At the an optimally tuned hybrid (PBE-based) level, LaLuSe3 in Cmcm shows a tuned short-range exact-exchange mixing parameter of 32.4 % and a spread of the WF selected for tuning of 2.86 Å².
At the r2SCAN level, CaFe2Si2 in I4/mmm (remark: the magnetic order is undecided) shows a volume magnetization μ0M of 0.60 T and an abs(P(EF)) of 58 %.
According to r²SCAN+U, LiMg3MoO5 in P2 has a mean atomic volume of 9.7 Å3/atom.
At the HSE06 level, Rb2LiVO4 in Cmc2_1 shows a calculated band gap Eg of 5.62 eV. When Rb2LiVO4 (Cmc21) is measured, the optical gap is 3.8 eV (at an unstated temperature, by diffuse reflectance, on a polycrystalline sample).
At the r2SCAN level, Na5InS4 in P2_12_12 shows a calculated band gap Eg of 2.54 eV.
At the r2SCAN level, MnFeP2 in P21/m shows a maximum local magnetic moment of 2.16 μ_B, a volume magnetization μ0M of 0.00 T, an abs(P(EF)) of 0.0 % and an E(lowest non-FM order) − E(FM) of -75.2 meV per magnetic atom.
According to r2SCAN, K4CuO4 in C2/m has a mean atomic volume of 17.7 Å3/atom.
According to r²SCAN+rVV10, Ni3O4(OH)2 in P-1 has a mean atomic volume of 8.7 Å3/atom.
According to r2SCAN, lutetium oxysulfide in P-3m1 has a mean atomic volume of 15.5 Å3/atom.
At the PBE level, AlB2-type holmium diboride shows a mean atomic volume of 11.9 Å3/atom. In the lab, it shows a volume of 11.85 Å³/atom (diffraction).
At the HSEsol level, Ca2PdN2 in Immm shows a calculated minimum direct band gap of 2.10 eV and a mass per unit volume of 4.86 g/cm3.
At the r²SCAN+U level, Li4Fe3AlO8 in R-3m shows a mass per unit volume of 4.11 g/cm3.
At the r2SCAN level, Ca3Ni4Si11 in Amm2 shows a calculated band gap Eg of 0.00 eV.
At the r2SCAN level, Fe2Sn3S6 in P31m shows a formation energy per atom of -0.42 eV atom⁻¹.
At the r2SCAN level, CuFeSe2 in I-42d shows a mass per unit volume of 5.46 g/cm3 and a cohesive energy Ec of 3.76 eV atom⁻¹. In experiments on CuFeSe2 (I-42d), the density is 5.45 g/cm³ (eskebornite, X-ray density).
According to r2SCAN, NaNi3B2 in P6_222 has a magnetic moment per atom of 0.00 μ_B/atom.
According to r2SCAN, CsMn2(PO4)2 in I-4 has a mean atomic volume of 17.9 Å3/atom.
According to r2SCAN, Dion–Jacobson RbSr2Nb3O10 has a magnetic moment per atom of 0.00 μ_B/atom.
According to HSE06, Nd2ZnO4 in Pmm2 (remark: 4f levels left out) has a calculated minimum direct band gap of 3.38 eV.
According to r2SCAN, chromium antimonate in I4_1md has a mass per unit volume of 6.09 g/cm3, an E_hull (compound itself excluded from the hull) of -113 meV atom⁻¹ and a cohesive energy Ec of 4.85 eV atom⁻¹.
According to GW (G₀W₀@r²SCAN), SrThAs2 in R-3m (start: r²SCAN) has a calculated band gap Eg of 0.71 eV.
At the rev-vdW-DF2 level, LiGeP in R3m shows a formation energy per atom of -0.31 eV atom⁻¹.
At the r²SCAN+rVV10 level, TiVO4 in Cmmm shows a formation energy per atom of -3.00 eV atom⁻¹.
At the r2SCAN level, Cr2IrN in P6_3/mmc shows a formation energy per atom of -0.48 eV atom⁻¹.
At the PBE level, Nb5C4 in P-3m1 (no spin) shows a formation energy per atom of -0.55 eV atom⁻¹.
At the r2SCAN level, Co3Ru in P6_3/mmc shows a formation energy per atom of 0.17 eV atom⁻¹.
According to HSE06, PI5Cl3 in P-1 has a calculated band gap Eg of 2.13 eV.
At the r2SCAN level, LaNi3Cu2Ge3 in Cmcm shows a mean atomic volume of 15.3 Å3/atom.
According to r2SCAN, tetragonal Heusler Rh2FeSb has a mass per unit volume of 10.71 g/cm3, an E_hull (compound itself excluded from the hull) of 115 meV atom⁻¹, a cohesive energy Ec of 4.79 eV atom⁻¹ and a DOS at the Fermi level of 0.49 per eV per atom.
According to r2SCAN, Zr2Bi in I4/mmm has a mean atomic volume of 23.9 Å3/atom.
At the r2SCAN level, Y2MgH3 in P4/nmm shows a calculated band gap Eg of 0.00 eV.
According to r2SCAN, Mn3PbN in Pm-3m has a magnetic moment per atom of 0.76 μ_B/atom.